Tl₃AgTe₂ in P2₁/c by r2SCAN+rVV10 => formation energy -0.3 eV per atom; vs experimental value: formation enthalpy = -147.3 kJ/mol, or -0.2544 eV/atom (298 K, EMF)
MgRuGe in P4/nmm by r2SCAN, for the best-conducting or the mean polarisation (remark: above a zero of ε1 at 0.65 eV that is too damped to count) => energy of the lowest plasmon for the best-conducting or the mean polarisation 18.53 eV
ZrNiSiH in P6̄m2 by phonons alone in PBEsol, at 300 K => mean free path of electrons at 300 K 4.2 nm
Ca₂Rh₂H₅ in P4/mmm by linear response in r2SCAN => electron-phonon coupling λ 0.17
Rb2TeSe2 in Imm2 by r2SCAN+rVV10 => calculated least direct gap 0.74 eV
CuTaO₃ in R3̄c by HSE06 => calculated least direct gap 2.16 eV; vs experimental value: band gap = 2.23 eV (powder, diffuse reflectance)
Mo₆Be₂C₇ in R3m by PBEsol, quasi-harmonic to first order => mean linear thermal expansion at 300 K by PBEsol 4.2 10⁻⁶/K, mean linear thermal expansion from 300 to 1000 K by PBEsol 5.8 10⁻⁶/K, mean Grüneisen parameter at 300 K by PBEsol 1.48, thermal pressure coefficient at 300 K by PBEsol 4.18 MPa/K
CoMnO₂ in P3m1 by r2SCAN+U => volume 13 Å³ per atom